rubidium bromide in Pm3̄m, (110) slab, 5.6 Å thick film by LDA -> theoretical smallest direct gap 3.702 eV [measured: bulk RbBr (Fm-3m): band gap = 7.7 eV (single crystal)]
Ga2AlSbAs2 in Imm2, (010) surface, 18.8 Å film by PBE+D3(BJ) -> theoretical smallest direct gap 0.565 eV
Cs2TiBrICl4 in I4mm, (100) surface, 14.8 Å film by B3LYP -> theoretical smallest direct gap 2.749 eV
ordered CsBr₀.₅Cl₀.₅ in R3̄m, (112̄0) slab, 5.0 Å thick film by PBEsol -> theoretical smallest direct gap 4.272 eV
TaNbO₅ in Cm, (010) slab, 9.6 Å thick film by PBE0@PBE -> theoretical smallest direct gap 4.880 eV
WSTe in R3m by LDA (VWN) -> theoretical smallest direct gap 1.365 eV
monoclinic gallium telluride by HSE06@PBE -> theoretical smallest direct gap 1.270 eV [measured: band gap = 1.8 eV (layered, 0 K)]
beta-lead(II) oxide in Pbcm by LDA -> theoretical smallest direct gap 2.114 eV [measured: PbO (P4/nmm): smallest direct gap = 2.84 eV (300 K, optical absorption)]
ZrOSe in P2₁3 by HSE03 -> theoretical smallest direct gap 3.383 eV
HfGeO4 in I41/a, (001) surface, 7.9 Å film by HSE06@PBE -> theoretical smallest direct gap 5.405 eV
ordered Ba₀.₅Sr₀.₅F₂ in R3̄m, (112̄0) slab, 6.5 Å thick film by PBE -> theoretical smallest direct gap 5.182 eV
WSeTe in P3̄m1, 2D sheet, 3 layers thick by HSE06@PBE -> theoretical smallest direct gap 1.971 eV
LiCuS₂ in Pnnm by HSEsol -> theoretical smallest direct gap 1.721 eV
ordered W₀.₅Mo₀.₅S₁.₅Se₀.₅ in Cm, 2D sheet, 1-layer by HSE06 -> theoretical smallest direct gap 2.359 eV
ordered Mg₀.₈Zn₀.₂O in C2/m, (100) slab, 4.3 Å thick film by r2SCAN -> theoretical smallest direct gap 0.846 eV
BN in F-43m by r²SCAN+rVV10 -> theoretical smallest direct gap 9.538 eV [measured: BN (hexagonal layered, P63/mmc): smallest direct gap = 6.36 eV (film, 300 K, photocurrent excitation spectroscopy)]